Simulation summary

Compound	Symmetry	Method	Remark	Result	experiment
calcite-type gallium orthoborate	-	HSE06	-	computed smallest direct gap 6.26 eV	-
orthorhombic Y2Ti3O8Cl2	#60	HSE06	-	computed smallest direct gap 4.49 eV; computed band gap including spin-orbit coupling 4.47 eV	-
SnO(SO4)	C2/c	r2SCANh	-	computed smallest direct gap 4.83 eV; computed band gap including spin-orbit coupling 4.79 eV; density 4.18 g/cm3; formation energy ΔEcp relative to the most competing phases 23 meV per atom	-
orthorhombic ordered Ga0.5Al0.5N	#26	HSE06	-	computed smallest direct gap 4.38 eV; computed band gap including spin-orbit coupling 4.38 eV; density 4.76 g/cm3; formation energy ΔEcp relative to the most competing phases 3 meV per atom	-
orthorhombic Zn2GaO2N	#36	HSE06+D3	-	computed smallest direct gap 2.70 eV; computed band gap including spin-orbit coupling 2.69 eV; density 5.92 g/cm3; formation energy ΔEcp relative to the most competing phases 20 meV per atom	-
Mg2TeO5	C2/c	HSE06	-	computed smallest direct gap 4.62 eV	-
tetragonal Cs2NiO2	#139	HSE06	-	computed smallest direct gap 4.23 eV	-
KGaSi2O6	I41/a	HSE06	-	computed smallest direct gap 6.26 eV	-
triclinic CNS2F5	#2	HSE06	-	computed smallest direct gap 4.52 eV	-
monoclinic Mg2CdSe3	#9	HSE06	-	computed smallest direct gap 2.89 eV	-
monoclinic Ag3InF6	#14	r²SCAN	-	computed smallest direct gap 1.26 eV	-
monoclinic LaP5 (lanthanum pentaphosphide)	#11	HSE06	-	computed smallest direct gap 0.68 eV; computed band gap including spin-orbit coupling 0.61 eV	-
Cd2SnGeP4	I-4	r2SCAN+rVV10	-	computed smallest direct gap 1.06 eV	-
orthorhombic zinc germanium dinitride	#33	HSE06	-	computed smallest direct gap 3.28 eV; density 6.06 g/cm3; formation energy ΔEcp relative to the most competing phases -201 meV per atom	band gap 3.2 eV
HgAl2Se4	Fd-3m	r2SCANh	-	computed smallest direct gap 1.50 eV; computed band gap including spin-orbit coupling 1.37 eV; density 5.91 g/cm3; formation energy ΔEcp relative to the most competing phases 55 meV per atom	density 6.06 g/cm³ (spinel, metastable high-pressure phase, X-ray density)
monoclinic YAuTe2	#8	r2SCAN+rVV10	-	computed smallest direct gap 0.49 eV	-
orthorhombic LaPtO3	#57	HSE06	-	computed smallest direct gap 1.05 eV	-
TcAlSi	I4mm	HSE06	-	computed smallest direct gap 1.90 eV; computed band gap including spin-orbit coupling 1.15 eV	-
TiVO4	C2221	HSE06	-	computed smallest direct gap 2.21 eV; density 4.05 g/cm3; formation energy ΔEcp relative to the most competing phases 29 meV per atom	-
cubic ordered Mg0.25Zn0.75O	#215	HSE06	-	computed smallest direct gap 3.06 eV	Mg0.25Zn0.75O (alloy, wurtzite, P63mc): band gap 3.8 eV (film, 300 K, optical absorption)
orthorhombic KNd2CuS4	#63	HSE06	4f levels left out	computed smallest direct gap 1.86 eV	-
trigonal Ge2Te3	#162	HSE06	-	computed smallest direct gap 1.05 eV	-
orthorhombic Sr2LaTa3O11	#71	HSE06	-	computed smallest direct gap 4.67 eV	-
tetragonal CaO2 (calcium dioxide)	#139	r2SCAN0	-	computed smallest direct gap 6.01 eV; density 3.39 g/cm3; formation energy ΔEcp relative to the most competing phases 95 meV per atom	density 3.23 g/cm³
BiScO4	P2/c	HSE06	-	computed smallest direct gap 2.63 eV; computed band gap including spin-orbit coupling 2.64 eV	-
AlGeO3	P-31m	HSE06	-	computed smallest direct gap 4.99 eV	-
Hf3Ni3Sb4	I-43d	HSE06	-	computed smallest direct gap 1.01 eV	-
orthorhombic Tl2CdTe2	#72	HSE06	-	computed smallest direct gap 1.63 eV	-
monoclinic Bi2MgSnO6	#14	HSE06	-	computed smallest direct gap 4.18 eV; computed band gap including spin-orbit coupling 3.48 eV	-
monoclinic CuCdAlTe3	#8	HSE06	-	computed smallest direct gap 1.47 eV; computed band gap including spin-orbit coupling 1.32 eV; density 5.40 g/cm3; formation energy ΔEcp relative to the most competing phases 19 meV per atom	-
zinc-blende BeS	F-43m	HSE06	-	computed smallest direct gap 6.80 eV	-
CuInSnS4	Imma	HSE06	-	computed smallest direct gap 1.50 eV; computed band gap including spin-orbit coupling 1.31 eV	CuInSnS4 (I-4): band gap 1.4 eV (nanostructure, UV-vis absorption); CuInSnS4 (alloy, Fd-3m): band gap 1.58 eV (80 K, photoluminescence)